First-principles data

crystal  symmetry  system  expt.  functional  result
ZnS  P3m1  -1% biaxial strain in the (10-10) plane  unstrained ZnS (cubic, F-43m): band gap 3.8 eV (single crystal)  DD-r2SCANH  calculated direct gap E_g,dir 3.942 eV
MgH4O2Br2  C2/m  -  -  GW (G0W0 from r2SCAN)  calculated direct gap E_g,dir 7.659 eV
PtN2O2  R-3m, #166  +1.5% biaxial strain parallel to (0001)  -  DFT-LDA  calculated direct gap E_g,dir 2.116 eV
BeZn2CdSeTe3  Pm  at 2 GPa  -  HSE06 hybrid DFT  calculated direct gap E_g,dir 1.847 eV
Li2Al2SSe3  C2  -  -  DFT (PBEsol)  calculated direct gap E_g,dir 2.968 eV
LiYPdGe (lithium yttrium palladium germanide)  F-43m, #216  fixed LiYPdSn cell  -  HSE06 hybrid DFT  calculated direct gap E_g,dir 0.849 eV
CuAu-I ordered InGaAs2  P-4m2  -  Ga0.5In0.5As (alloy, F-43m): band gap 0.72 eV (polycrystal, 300 K, direct, n = 5e16 to 2.5e18 cm-3, photoconductivity)  HSE06 hybrid DFT  calculated direct gap E_g,dir 0.671 eV
2H-molybdenum(IV) telluride  P6_3/mmc, #194  +1% [11-20] uniaxial strain  unstrained MoTe2 (P63/mmc): smallest direct gap 1.03 eV (room-temperature photoluminescence)  r2SCAN+rVV10  calculated direct gap E_g,dir 1.050 eV
aluminium antimonide (AlSb)  P4_2/mnm, #136  [110] axis strained by -1.5%, remaining dimensions unchanged  unstrained AlSb (F-43m): smallest direct gap 2.22 eV (300 K)  HSE06 hybrid DFT  calculated direct gap E_g,dir 1.411 eV; strain-induced change in total energy 1.715 meV per atom; uniaxial stress σ (positive in tension) -1.151 GPa
ordered Mg0.5Zn0.5SnAs2  I-4, #82  -  -  HSE06 hybrid DFT  calculated direct gap E_g,dir 0.935 eV
HfRuAl2  F-43m  on the lattice of TiRuAl2  -  GW (G0W0 from r2SCAN)  calculated direct gap E_g,dir 0.292 eV
ordered ZnS0.2Se0.8  R3m, #160  +2.4% biaxial strain parallel to (11-20)  ZnS0.2Se0.8 (P63mc): band gap 2.84 eV (nanostructure, UV-vis absorption edge)  HSE06 hybrid DFT  calculated direct gap E_g,dir 2.219 eV
PbMg5Se6 (lead magnesium selenide)  C2/m, #12  -  -  r2SCAN meta-GGA  calculated direct gap E_g,dir 2.967 eV
SrMgO2 (strontium magnesium oxide)  P4/nmm, #129  fixed BaMgO2 cell  -  DFT (PBEsol)  calculated direct gap E_g,dir 2.777 eV
ordered In0.5Al2.5N2As  R3, #146  +1.6% biaxial strain parallel to (0001)  -  vdW-DF3-opt2  calculated direct gap E_g,dir 1.369 eV
Pb6ZnTe7  I4/mmm  -  -  HISS+SOC  calculated direct gap E_g,dir 0.487 eV